Calculated properties

indium phosphide (InP) (P42/mnm, No. 136) | r2SCAN+D3(BJ)-ATM | E_f -0.3 eV/atom; vs experiment: InP (F-43m): formation enthalpy = -88.7 kJ/mol (298 K)
silver arsenate (Ag3AsO4) (P-43n, No. 218) | MACE-MPA-0 (machine-learned potential) | E_f -0.8 eV/atom; vs experiment: formation enthalpy = -634 kJ/mol, or -0.821 eV per atom (at 298 K)
ordered HfS0.2Se1.8 (Cm, No. 8), 2D sheet, layer count 1 | PET-OMat-S+D3(BJ) (machine-learned potential) | E_f -1.3 eV/atom
ZrTi3Nb3 (P21/m, No. 11) | rMS-RPBEl (remark: doubtful: it includes the strain energy of another functional's geometry) | E_f 0.1 eV/atom